KNH2 (P21/m): theory against experiment

Formation energy. Calculations give -0.416 eV/atom with PET-OMAD-S (machine-learned potential), -0.358 eV/atom with RPA@r2SCAN, -0.409 eV/atom with optB86b-vdW, -0.438 eV/atom with optB88-vdW, -0.44 eV/atom with r2SCAN+D4, -0.447 eV/atom with HSE06+D3, -0.413 eV/atom with vdW-DF3-opt2, -0.462 eV/atom with r2SCAN+D3, -0.39 eV/atom with rev-vdW-DF2, -0.402 eV/atom with DFT (PBEsol), -0.467 eV/atom with SCAN+rVV10, -0.433 eV/atom with SCAN, -0.452 eV/atom with r2SCAN+rVV10 and -0.421 eV/atom with r2SCAN meta-GGA. In the lab it is -130 kJ/mol, or -0.337 eV/atom (formation enthalpy), -128.9 kJ/mol, or -0.334 eV/atom (formation enthalpy, single crystal, 298 K), -128.9 kJ/mol, or -0.3339 eV/atom (formation enthalpy, powder, 298.15 K, National Bureau of Standards selected thermochemical value) and -28.25 kcal/mol, or -0.3063 eV/atom (formation enthalpy, 298 K).

Highest zone-center phonon (calculated without LO-TO splitting). Calculations give 3343 cm⁻¹ with DFT (PBEsol), 3434 cm⁻¹ with r2SCAN+rVV10, 3440 cm⁻¹ with r2SCAN meta-GGA, 3350 cm⁻¹ with AM05 and 3431 cm⁻¹ with r2SCAN+D4. In the lab it is 3253 cm⁻¹ (powder, 295 K, ATR FT-IR).

Density. Calculations give 1.78 g/cm³ with vdW-DF3-opt2, 1.75 g/cm³ with r2SCAN meta-GGA, 1.75 g/cm³ with rev-vdW-DF2, 1.801 g/cm³ with DFT (PBEsol), 1.78 g/cm³ with SCAN, 1.84 g/cm³ with HSE06+D3, 1.77 g/cm³ with optB86b-vdW, 1.81 g/cm³ with r2SCAN+D3 and 1.8 g/cm³ with r2SCAN+rVV10. Measurements give 1.62 g/cm³, 1.64 g/cm³ (298 K), 1.65 g/cm³ and 1.59 g/cm³.

Volume. Calculations give 12.85 Å³/atom with vdW-DF3-opt2, 13.14 Å³/atom with SG4, 12.85 Å³/atom with DFT (PBEsol), 13.07 Å³/atom with optB88-vdW, 13.61 Å³/atom with AM05, 12.96 Å³/atom with optB86b-vdW, 13.85 Å³/atom with PET-OMat-S (machine-learned potential), 12.41 Å³/atom with HSE06+D3, 12.64 Å³/atom with WC, 13.02 Å³/atom with PET-MAD-S 1.6 (machine-learned potential), 13.11 Å³/atom with r2SCAN meta-GGA, 12.56 Å³/atom with SCAN+rVV10, 13.1 Å³/atom with rev-vdW-DF2 and 12.88 Å³/atom with r2SCAN+D4. Measurements give 13.86 Å³/atom (diffraction).